DFT results

## KAgO2 in P21/c
GW (G0W0@PBEsol) results
calculated band gap: 1.7 eV

## tetragonal aluminum nitride in I4/mmm, neutral native nitrogen interstitial, (001) biaxial strain ε = -2%, 32-atom cell, N-rich limit
DFT (PBE) results
remark: doubtful
formation energy: 6.4 eV

## MgFeB4 in P6/mmm, Li substituting for Mg, 1 in 4
DFT (PBE) results
lattice constant a: 2.987 Å
lattice constant c: 6.625 Å
mean distance from the doped site to its 12 nearest neighbours: 2.490 Å
change in volume per atom: -0.858 %

## SrSi2, (11-20) film, about 10 Å thick
DFT (PBEsol) results
work function: 3.5 eV

## hexagonal GaInS2 in P63mc, isolated sheet, 1 layer thick
PBE+D3(BJ) results
formation energy: -0.6 eV/atom

## tetragonal BaPbO3 in I4/mcm, (100) surface, 12.0 Å film
MACE-MPA-0 (machine-learned potential) results
surface energy: 0.7 J/m2

## orthorhombic thallium iodide
rev-vdW-DF2 results
volume: 39 Å³/atom
expt.: volume = 38.86 Å³/atom (diffraction)

## orthorhombic antimony selenide in Pnma, isolated sheet, 1 layer thick
r2SCAN+D3(BJ) results
calculated band gap: 1.1 eV
expt.: bulk Sb2Se3 (orthorhombic, Pnma): band gap = 1.2 eV

## monoclinic SnIn3 in Cm
DFT (PBEsol) results
lattice constant a: 8.363 Å
lattice constant b: 5.556 Å
lattice constant c: 4.953 Å
density: 6.684 g/cm³
mean distance to the nearest neighbour: 2.853 Å
β of the conventional cell: 90.24 °

## MgPt2Al in P21, (001) surface, 14.9 Å film
r2SCAN+rVV10 results
work function: 4.2 eV

## HfSeTe, phosphorus at the selenium position in a sheet, substituted fraction x = 1/12
BLYP results
remark: doubtful: it includes the strain energy of another functional's geometry
substitution energy: 1.1 eV

## CaLaCu4Ge4 in C2/m, (010) surface, 8.4 Å film
DFT (PBE) results
work function: 4.0 eV

## trigonal HfSSe in P3m1, isolated sheet, 2 ML
DFT-LDA results
calculated band gap: 0.5 eV

## 2H-copper aluminum oxide(11-20) slab, t_film = 7.1 Å
rigid-ion Morse (force field) results
surface energy: 1.5 J/m2

## 6H-zinc sulfide, bromine at the sulfur position (site 3 of 3), doped with 16.7% bromine
DFT (PBE) results
remark: doubtful
net spin moment of the cell: 0.245 μB
largest spin moment on one atom: 0.066 μB

## cubic iron(110) slab in Fm-3m, t_film = 6.0 Å
DFT (PBEsol) results
remark: doubtful
surface energy: 3.6 J/m2
expt.: Fe (bcc, Im-3m): mean surface energy = 2.1 J/m²

## AuCu3, (111) film, about 11 Å thick
DFT (PBEsol) results
calculated band gap: 0.0 eV

## rhombohedral BiSbSTe2 in R3m, isolated sheet, 3 ML
DFT-LDA results
remark: doubtful
electron affinity: 4.7 eV

## monoclinic Ga2Al3InN6 in Cm
PBE+D3(BJ) results
calculated widest gap near the Fermi level: 2.216 eV
calculated gap between filled and empty levels: 2.216 eV

## rhombohedral AlGaScInO6 in R3, lead at the indium position, substituted fraction x = 1/4
MACE-MPA-0 (machine-learned potential) results
substitution energy: 2.3 eV

## monoclinic Ti2ZrPb3O9 in Cm, neutral antisite zirconium on the titanium sublattice (5-fold site), pure-element reservoirs, 30-atom supercell
DFT (PBEsol) results
formation energy: -0.6 eV

## orthorhombic CsCNS in Pnma
r2SCAN meta-GGA results
volume: 27 Å³/atom
expt.: volume = 26.31 Å³/atom (diffraction)

## Ag3W in Fm-3m
DFT (PBE) results
remark: doubtful
density of states within about 0.4 eV of the Fermi level: 0.823 states/eV per atom

## orthorhombic GaInPAs(100) slab in Pmn21, t_film = 4.1 Å
DFT-LDA results
ionization potential: 5.5 eV

## orthorhombic TiZr2HfN2 in Amm2, boron at the nitrogen position (next to 2 Hf, 2 Ti and 2 Zr), substituted fraction x = 1/8
DFT (PBEsol) results
substitution energy: 2.9 eV

## L12 CdPt3(111) slab, t_film = 6.9 Å
PET-OMat-S (machine-learned potential) results
surface energy: 1.2 J/m2

## tetragonal AlGaN2 in P4/mmm, neutral nitrogen vacancy (next to 4 Al and 2 Ga), biaxially strained by +0.8% in the (001) plane, supercell of 32 atoms, pure-element chemical potentials
SevenNet-l3i5+D3(BJ) (machine-learned potential) results
formation energy: 4.0 eV

## monoclinic Zn2Hg2CdMg3Te8 in C2
PET-OMat-S+D3(BJ) (machine-learned potential) results
bulk modulus: 40 GPa

## monoclinic Pd2TeSe3(100) slab in P21, t_film = 18.2 Å
DFT (PBE) results
ionization potential: 4.7 eV

## BaPtAs in P213, neutral Pt vacancy, 24-atom cell, from the pure elements
DFT (PBEsol) results
formation energy: 1.4 eV

## CsNaBeF4 in P63
DFT (PBEsol) results
volume: 18 Å³/atom

## HfZr2TiTe8 in P2/m
r2SCAN+rVV10 results
remark: doubtful: it includes the strain energy of another functional's geometry
energy of mixing from Hf3TiTe8 and Zr3TiTe8 in the P2/m structure: 0.862 meV/atom